{"compound": "GaVO4", "space_group": "P2/c", "method": "OFR2", "volume [Å³/atom]": 10}
{"compound": "Li₃Pb intermetallic", "space_group": "Fm3̄m, no. 225", "system": "at 3 GPa", "experiment": "Li3Pb (Fm-3m) at ambient pressure: volume 18.69 Å³/atom (diffraction)", "method": "PBEsol", "volume [Å³/atom]": 16}
{"compound": "Ti₄Al₃ intermetallic", "space_group": "I4/mmm, no. 139", "method": "r2SCAN", "volume [Å³/atom]": 16}
{"compound": "La2GaSn2Ge", "space_group": "P-6m2", "method": "PBEsol", "volume [Å³/atom]": 26}